Computed values

Task: estimate the r²SCAN result for La2Fe2Co12Pt3 (R3m).
Answer: density 10.48 g/cm³, energy above competing phases 148 meV/atom, cohesive energy 5.00 eV/atom and states at Fermi level 0.78 per eV per atom

Q: What does GGA-PBE give for C40 niobium disilicide (P6222, no. 180)?
A: The net moment is 0.00 μB/atom.

Task: estimate the HSE result for NaLi3Mn4F20 (I41/a).
Answer: calculated least direct gap 4.08 eV

Task: estimate the r2SCAN+U result for the cobalt oxide Co8O9 (P-31m, no. 162).
Answer: energy of formation -1.15 eV/atom

Task: estimate the r²SCAN result for Fe2GeSe4 (P-42m, no. 111).
Answer: largest atomic moment 3.21 μB, magnetisation 0.00 T, size of the spin polarisation at Fermi level 0.0 % and lead of parallel spins over the best other order -208 meV per magnetic atom

Q: What does GGA-PBE give for CsMnCrF6 (Imma)?
A: The volume is 16.9 Å³/atom.

Task: estimate the diffusion Monte Carlo on cohesion (with LDA's fixed nodes, against r2SCAN+rVV10) result for Be6As3P (P42/nmc, no. 137).
Answer: correction by diffusion Monte Carlo to the cohesive energy -0.41 eV per atom

Task: estimate the r2SCAN+rVV10 result for the rubidium potassium plutonium chloride Rb2K3PuCl8 (C2/m, no. 12) (remark: the magnetic order is undecided).
Answer: net moment 0.36 μB/atom

Task: estimate the r2SCAN+rVV10 result for thorite (thorium orthosilicate).
Answer: density 6.70 g/cm³, energy above competing phases -17 meV/atom and cohesive energy 7.43 eV/atom
As measured, ThSiO4 (I41/amd) has a density of 6.669 g/cm³ (thorite, 298 K).

Q: What does r²SCAN give for the potassium lanthanum tantalum oxide K2LaTa2O7 (I4/mmm, no. 139)?
A: The shear modulus is 53 GPa and the Young's modulus is 137 GPa.

Q: What does r²SCAN give for the Fe-Rh-Al compound FeRh4Al3 (I4/mmm, no. 139)?
A: The energy of formation is -0.94 eV/atom.

Q: What does GGA-PBE give for the iron manganese silicide Fe2MnSi (P4/mmm, no. 123)?
A: The net moment is 1.47 μB/atom.
Experimentally, Fe2MnSi (Fm-3m) has a saturation moment per atom of 0.65 μB (magnetization).

Task: estimate the GGA-PBE result for the Np-Hg compound NpHg (P4/mmm, no. 123).
Answer: energy of formation 0.19 eV/atom

Task: estimate the HSE result for PbAuCl2F (Cmme).
Answer: calculated band gap 2.76 eV

Q: What does r²SCAN give for metaboric acid (P31, no. 144)?
A: The net moment is 0.00 μB/atom.

Task: estimate the r²SCAN result for the Mg-Sn compound Mg2Sn5 (I-4m2, no. 119).
Answer: calculated band gap 0.00 eV